Simulation summary

[PET-MAD-S 1.6 (machine-learned potential)] Sc2GaN3 (space group P-3m1), -1.6% uniaxial strain along [11-20]: atomic volume = 10.6 Å³/atom
[DFT-PBEsol] InScO3 (space group R3c), at a pressure of 9 GPa: atomic volume = 11.6 Å³/atom
[DFT (r2SCAN)] orthorhombic PtSi: atomic volume = 15.1 Å³/atom; vs lab value: volume 14.95 Å³/atom (diffraction)
[DFT-PBE] NbTaO5 (space group P21/m), -0.8% isotropic strain within the (001) plane: atomic volume = 14.1 Å³/atom
[SevenNet-l3i5 (machine-learned potential)] cubic SrHfO3 (space group Pm-3m): atomic volume = 14.2 Å³/atom
[BKS (force field)] α-quartz SiO2 (space group P3121), +3% biaxial strain in the (11-20) plane: atomic volume = 13.5 Å³/atom; vs lab value: unstrained SiO2 (P3221): volume 12.56 Å³/atom (diffraction)
[DFT-PBE] FeBe8Si4 (space group C2/m): atomic volume = 10.2 Å³/atom
[PET-MAD-S 1.6 (machine-learned potential)] TiNi (space group P21/m), -3% isotropic strain within the (010) plane: atomic volume = 13.3 Å³/atom; vs lab value: unstrained TiNi (P21/m): volume 13.70 Å³/atom (diffraction)
[DFT-PBEsol] TiHfPb2O6 (space group P4mm), +1% strain applied along the [001] axis: atomic volume = 13.3 Å³/atom
[DFT-PBE] SnSi3 (space group C2/m): atomic volume = 23.8 Å³/atom
[PET-OMAD-S+D3(BJ) (machine-learned potential)] K2O6BrCl (space group R3m), +3.6% uniaxial strain along [1-100]: atomic volume = 15.8 Å³/atom
[DFT (LDA)] ZnMgTe2 (space group P3m1), -1.2% isotropic strain within the (0001) plane: atomic volume = 29.8 Å³/atom